Calculated properties

Compound & Symmetry & System & Method & Result & experiment \\
\hline
rhombohedral Hg$_{3}$MgSTe$_{3}$ & R3m & - & DFT-PBEsol & shear modulus (Hill average) 12.27 GPa; Young's modulus (Hill average) 33.57 GPa; elastic constant C11 63.32 GPa; elastic constant C12 34.29 GPa; elastic constant C13 29.55 GPa; elastic constant C33 68.81 GPa & - \\
tetragonal Re$_{7}$V & P4/mmm & with the lattice vectors of VW$_{7}$ & PET-OMat-S (machine-learned potential) & shear modulus (Hill average) 78.90 GPa; Young's modulus (Hill average) 214.2 GPa; elastic constant C11 384.7 GPa; elastic constant C12 140.5 GPa; elastic constant C13 225.3 GPa; elastic constant C33 297.0 GPa & - \\
tetragonal PbTa$_{2}$ & I4/mmm & - & PET-OMat-S (machine-learned potential) & shear modulus (Hill average) 65.72 GPa; Young's modulus (Hill average) 170.1 GPa; elastic constant C11 222.2 GPa; elastic constant C12 143.6 GPa; elastic constant C13 77.05 GPa; elastic constant C33 212.4 GPa & - \\
α′-InAg$_{3}$ & - & - & PET-OMAD-S (machine-learned potential) & shear modulus (Hill average) 21.00 GPa; Young's modulus (Hill average) 58.64 GPa; elastic constant C11 108.6 GPa; elastic constant C12 86.50 GPa; elastic constant C44 32.20 GPa; Poisson's ratio (Hill average) 0.396 & InAg3 (alloy, P63/mmc): Young's modulus 82.3 GPa (303 K, nanoindentation) \\
rhombohedral BeHg$_{3}$S$_{4}$ & R3m & - & PET-OMAD-S (machine-learned potential) & shear modulus (Hill average) 17.33 GPa; Young's modulus (Hill average) 47.51 GPa; elastic constant C11 74.75 GPa; elastic constant C12 45.02 GPa; elastic constant C13 50.44 GPa; elastic constant C33 132.8 GPa & - \\
monoclinic Ni$_{3}$PtFe$_{4}$ & C2/m & - & SevenNet-0 (machine-learned potential) & shear modulus (Hill average) 50.08 GPa; Young's modulus (Hill average) 134.7 GPa; Poisson's ratio (Hill average) 0.345; longitudinal speed of sound in a polycrystal 4.499 km/s; transverse speed of sound in a polycrystal 2.188 km/s; elastic Debye temperature 321.5 K & - \\
KB6 & Pm-3m & - & PET-OMAD-S (machine-learned potential) & shear modulus (Hill average) 99.54 GPa; Young's modulus (Hill average) 233.1 GPa; elastic constant C11 277.6 GPa; elastic constant C12 38.21 GPa; elastic constant C44 87.99 GPa; Poisson's ratio (Hill average) 0.171 & - \\
orthorhombic ZnPbSe$_{2}$ & Pmmn & - & DFT (LDA) & shear modulus (Hill average) 18.03 GPa; Young's modulus (Hill average) 47.69 GPa; Poisson's ratio (Hill average) 0.323 & - \\
tetragonal Pd$_{5}$VTe & P4/mmm & - & MACE-MPA-0 (machine-learned potential) & shear modulus (Hill average) 43.01 GPa; Young's modulus (Hill average) 114.0 GPa; highest zone-centre vibration of the computed cell 201.4 cm⁻¹; Poisson's ratio (Hill average) 0.326; longitudinal speed of sound in a polycrystal 4.098 km/s; transverse speed of sound in a polycrystal 2.083 km/s & - \\
rhombohedral PdIrGe$_{2}$Si$_{2}$ & R$\bar{3}$m & - & MACE-MPA-0 (machine-learned potential) & shear modulus (Hill average) 16.82 GPa; Young's modulus (Hill average) 48.50 GPa; elastic constant C11 165.3 GPa; elastic constant C12 135.0 GPa; elastic constant C13 121.5 GPa; elastic constant C33 161.6 GPa & - \\
LiAuF2 & R-3m & - & SevenNet-0 (machine-learned potential) & shear modulus (Hill average) 20.86 GPa; Young's modulus (Hill average) 56.01 GPa; elastic constant C11 73.88 GPa; elastic constant C12 28.28 GPa; elastic constant C13 48.54 GPa; elastic constant C33 210.2 GPa & - \\
rhombohedral AuBa$_{2}$P & R3m & - & DFT-r2SCAN & shear modulus (Hill average) 13.67 GPa; Young's modulus (Hill average) 35.11 GPa; elastic constant C11 46.01 GPa; elastic constant C12 20.22 GPa; elastic constant C13 16.66 GPa & - \\
Na2BrI & Imma & - & SevenNet-l3i5 (machine-learned potential) & shear modulus (Hill average) 8.38 GPa; Young's modulus (Hill average) 21.52 GPa; Poisson's ratio (Hill average) 0.284; longitudinal speed of sound in a polycrystal 2.880 km/s; transverse speed of sound in a polycrystal 1.581 km/s; elastic Debye temperature 166.5 K & - \\
tetragonal ZnPtRhHf & I$\bar{4}$m2 & - & PET-OMat-S (machine-learned potential) & shear modulus (Hill average) 67.10 GPa; Young's modulus (Hill average) 179.4 GPa; elastic constant C11 229.8 GPa; elastic constant C12 158.2 GPa; elastic constant C13 155.2 GPa; elastic constant C33 251.5 GPa & - \\
NaAlS2 & P-3m1 & - & DFT-PBEsol & shear modulus (Hill average) 39.56 GPa; Young's modulus (Hill average) 98.24 GPa; elastic constant C11 140.8 GPa; elastic constant C12 43.68 GPa; elastic constant C13 22.39 GPa & - \\
orthorhombic U$_{2}$KTe$_{6}$ & Immm & - & MACE-MPA-0 (machine-learned potential) & shear modulus (Hill average) 14.35 GPa; Young's modulus (Hill average) 36.95 GPa; Poisson's ratio (Hill average) 0.287; longitudinal speed of sound in a polycrystal 2.636 km/s; transverse speed of sound in a polycrystal 1.440 km/s; elastic Debye temperature 147.4 K & - \\